ordered GeS$_{0.25}$Se$_{0.75}$ (No. 6), -0.5% biaxial strain in the (001) plane | rev-vdW-DF2 | electron effective mass m* 0.25 m_0
NbSe$_5$Ta (No. 8), +3% uniaxial strain along [001] | PBE | volume per atom 32.8 Å³ per atom
GeNiPtSi (No. 11), +2.25% shear strain between [001] and [010] | PBE | mean nearest-neighbour distance 2.385 angstrom | minimum first-shell coordination distance d$_{min}$ of Ni 2.361 angstrom | longest Ni bond length in the first coordination shell 2.775 angstrom
PdNiSi2 (P21/m), +1% biaxial strain in the (001) plane, other dimensions held | PET-OMAD-S (machine-learned potential) | E$_{strain}$ 3.083 meV/atom | half-trace of the in-plane stress tensor (compression negative) 3.643 GPa
InGa3S4 (P3m1) | PBE+D3(BJ) | volume per atom 22.7 Å³ per atom
ordered WSe$_{0.5}$Te$_{1.5}$ (No. 164) | rVV10 | D$_{calc}$ 9.096 g/cm3 | mean nearest-neighbour distance 2.708 angstrom | lattice parameter a 3.534 angstrom | unit-cell edge length c 28.01 angstrom
O$_6$Pb$_2$SnTi (No. 25) | LDA (remark: doubtful: it includes the strain energy of another functional's geometry) | E$_{form}$ -2.17 eV per atom
H$_2$LiNaS$_2$ (No. 49) | PET-OMat-S (machine-learned potential) (remark: without LO-TO splitting) | ω$_{max}$(Γ) 2597 cm-1
InN$_3$ScY (No. 107) | PET-OMAD-S (machine-learned potential) | B$_0$ 170 GPa
Bi$_3$SbSe$_6$, freestanding sheet | PW91 | computed smallest direct gap 1.110 eV
C$_2$K$_2$Pd (No. 164) | r²SCAN+D3(BJ)-ATM | volume per atom 23.4 Å³ per atom
GaIn$_2$O$_6$Sc (No. 187) | r2SCAN | C$_{33}$ 277.1 GPa | C$_{44}$ 82.25 GPa | Poisson's ratio (Voigt–Reuss–Hill average) 0.327 | polycrystalline longitudinal sound velocity 6.800 km s⁻¹ | isotropic aggregate V$_S$ 3.452 km s⁻¹ | θ$_D$^el 500.9 K
MgAl2S4 (Fd-3m), +0.5% biaxial strain in the (001) plane | HSE06 | computed smallest direct gap 3.487 eV; vs experiment: unstrained MgAl2S4 (Pnma): band gap = 4.33 eV (single crystal, 13 K, optical absorption)
GaS, freestanding sheet, +3% biaxial strain in its plane | PBE | conduction band minimum below the vacuum level 4.36 eV
ordered GeS$_{0.5}$Te$_{0.5}$ (No. 6), +1.6% biaxial strain in the (001) plane, other dimensions held | PET-OMat-S (machine-learned potential) | E$_{strain}$ 3.016 meV/atom | half-trace of the in-plane stress tensor (compression negative) 1.075 GPa
AlB$_2$GaN$_4$ (No. 38), +2% uniaxial strain along [001] | PBEsol | computed smallest direct gap 3.207 eV